Computed values

We ran PBE0@PBE on InB₂N₃ in Cm, monoclinic (shear strain of +4.5% between the [100] and [010] directions) and found that its calculated minimum direct energy gap is 4.406 eV.
We ran HSE06@PBE on vacancy-ordered double perovskite Rb2TeCl6 in Fm-3m and found that its calculated minimum direct energy gap is 3.559 eV.
We ran PBEsol on GeSi₇C₈ in P3m1, trigonal and found that its calculated minimum direct energy gap is 3.145 eV.
When GeSiO₄ in P6₃mc, hexagonal is calculated with HSE06@PBE, the calculated minimum direct energy gap is 6.333 eV.
When SnZrO3 in Pm-3m (at 5 GPa) is calculated with HSE06, the calculated minimum direct energy gap is 2.626 eV.
When ZnTe in P6₃mc, hexagonal (-0.5% [0001] uniaxial strain) is calculated with r2SCANh, the calculated minimum direct energy gap is 2.564 eV. In the lab, unstrained ZnTe (cubic, F-43m) shows a band gap of 2.25 eV (300 K).
When tetragonal SrTiO3 in I4/mcm is calculated with AM05, the calculated minimum direct energy gap is 1.832 eV. Measurements on SrTiO3 (I4/mcm) find a band gap of 3.26 eV (perovskite, single crystal, 3 K, optical absorption).
When Pb₃ZrTi₂O₉ in P4mm, tetragonal (+1.5% biaxial strain parallel to (001)) is calculated with B3LYP, the calculated minimum direct energy gap is 4.144 eV.
When Na₂PbO₂ in P2₁2₁2₁, orthorhombic is calculated with PBEsol, the calculated minimum direct energy gap is 2.335 eV.
When WMoS₄ in P6̄m2, hexagonal is calculated with HSE06@PBE, the calculated minimum direct energy gap is 2.026 eV. Experiment gives WMoS4 (alloy, P63/mmc) a smallest direct gap of 1.92 eV (80 K, reflectance).
We ran HSE06 on ScGaO₃ in Pnma, orthorhombic and found that its calculated minimum direct energy gap is 5.735 eV.
We ran PBE on CsTlTiH6 in P3m1 and found that its calculated minimum direct energy gap is 1.860 eV.
When AgNbO3 in Cmcm is calculated with HSE06@PBE, the calculated minimum direct energy gap is 2.904 eV. In experiments on AgNbO3 (Pbcm), the band gap is 2.8 eV (polycrystal, UV-vis absorption).
We ran PBE on SnSi3O8 in P3 (+1.5% biaxial strain in the (0001) plane) and found that its calculated minimum direct energy gap is 3.606 eV.
We ran HSE06 on ScNbO₄ in P4̄m2, tetragonal (P = 8 GPa) and found that its calculated minimum direct energy gap is 3.466 eV. In the lab, ScNbO4 (monoclinic wolframite-type, P2/c) at ambient pressure shows a band gap of 4.8 eV (powder, UV-vis diffuse reflectance).
When Li₈SnO₆ in R3̄, rhombohedral is calculated with SCAN, the calculated minimum direct energy gap is 4.760 eV.
We ran HSE06@PBE on AuInCl₄ in C2/m, monoclinic and found that its calculated minimum direct energy gap is 2.000 eV.
We ran PBE on WMoO₆ in P4mm, tetragonal (+2% biaxial strain parallel to (001)) and found that its calculated minimum direct energy gap is 0.163 eV.
We ran LDA on Sr₂ZrTiO₆ in I4/m, tetragonal and found that its calculated minimum direct energy gap is 2.600 eV.
We ran PBE on Sr₂AlNbO₆ in P4/mmm, tetragonal (in the unit cell of Sr₂RuNbO₆) and found that its calculated minimum direct energy gap is 1.204 eV.
When In₂GaAlSb₄ in P4̄m2, tetragonal is calculated with PBE0, the calculated minimum direct energy gap is 1.349 eV.
We ran HSE06 on HfTiO₄ in I4₁/amd, tetragonal and found that its calculated minimum direct energy gap is 5.259 eV.
We ran HSE06@PBE on α-Al₂O₃ in R3̄c, rhombohedral and found that its calculated minimum direct energy gap is 7.626 eV. When it is measured, the band gap is 8.8 eV (α, direct).
We ran HSE06 on Cu₂ScGaO₄ in P3̄m1, trigonal and found that its calculated minimum direct energy gap is 3.657 eV.